Q: What does GW (G0W0 from r2SCAN) give for LiNb3O8 (space group P21/c) (start: r²SCAN)?
A: The calculated band gap is 4.83 eV.
Experimentally, it has a band gap of 3.76 eV (powder, diffuse reflectance).

Task: estimate the HSE result for CaGeF6 (space group R-3).
Answer: calculated band gap 9.01 eV

Task: estimate the HSE result for Hf15VO32 (space group P1).
Answer: calculated band gap 3.14 eV

Task: estimate the r2SCAN+rVV10 result for olivine-type Mg2SnSe4.
Answer: calculated band gap 1.86 eV

Task: estimate the QSGW result for AgIn3As2Se2 (space group P-4m2).
Answer: calculated band gap 0.78 eV

Q: What does HSE give for Mg2CdSeS2 (space group Cmc21)?
A: The calculated band gap is 3.38 eV.

Q: What does HSE give for Zn2ScSbO6 (space group R3)?
A: The calculated band gap is 4.52 eV.

Task: estimate the r2SCAN+rVV10 result for Si3As4 (space group I-42m).
Answer: calculated band gap 0.36 eV

Q: What does HSE give for CrVO4-type TlPO4?
A: The calculated band gap is 2.54 eV.

Task: estimate the HSE result for InAsSe (space group Pm).
Answer: calculated band gap 1.49 eV

Task: estimate the G0W0 with spin-orbit coupling result for Ga4SnSb2Te (space group I-42m).
Answer: calculated band gap 0.54 eV

Task: estimate the G0W0 with spin-orbit coupling result for TiNbSbO6 (space group Pna21).
Answer: calculated band gap 3.55 eV

Task: estimate the HSE result for In2TeS (space group P-6m2).
Answer: calculated band gap 0.66 eV

Task: estimate the GW (G0W0 from r2SCAN) result for defect chalcopyrite HgGa2S4 (start: r²SCAN).
Answer: calculated band gap 3.03 eV
Measurements on it find a band gap of 2.84 eV (single crystal, photoelectric measurements).

Task: estimate the HSE result for KBaPS4 (space group Pnma).
Answer: calculated band gap 3.45 eV

Task: estimate the r2SCANh result for Rb4BiIn(IO3)10 (space group C2).
Answer: calculated band gap 4.37 eV

Q: What does B3LYP give for KCu7P8N16 (space group I-4) (no spin)?
A: The calculated band gap is 3.99 eV.

Task: estimate the HSE result for Mg7FeV8O16 (space group P-1).
Answer: calculated band gap 3.02 eV

Q: What does r²SCAN give for BaRhSn (space group P4/nmm)?
A: The calculated band gap is 0.00 eV.

Q: What does HSE give for AgZn2GaO4 (space group Pmn21)?
A: The calculated band gap is 2.02 eV.

Q: What does r2SCANh give for Zn11GeMo12O48 (space group C2) (non-spin-polarized)?
A: The calculated band gap is 0.36 eV.

Q: What does HSE give for CuNi7Ta16O48 (space group P-1)?
A: The calculated band gap is 3.50 eV.

Task: estimate the HSE result for CoScTe (space group F-43m).
Answer: calculated band gap 1.30 eV

Q: What does HSE give for AuAl15Bi8As8 (space group C2)?
A: The calculated band gap is 0.00 eV.

Q: What does HSE give for Ce2FeO5 (space group Pnma)?
A: The calculated band gap is 0.34 eV.

Task: estimate the DD-r2SCANH with spin-orbit coupling result for CuAlSeS (space group Cc).
Answer: calculated band gap 3.01 eV

Q: What does r2SCAN+rVV10 give for PdAu7 (space group Fm-3m)?
A: The calculated band gap is 0.00 eV.

Task: estimate the HSE result for Na2VF5 (space group P21/c).
Answer: calculated band gap 3.75 eV

Q: What does HSE give for Be35PdO36 (space group Cm)?
A: The calculated band gap is 2.25 eV.

Q: What does r²SCAN give for SrMg11Pd (space group C2/m)?
A: The calculated band gap is 0.00 eV.

Task: estimate the HSE result for Na4UMo4O16 (space group I41/a).
Answer: calculated band gap 2.97 eV

Q: What does r²SCAN give for Nb12Ga3Ge (space group Pmmm)?
A: The calculated band gap is 0.00 eV.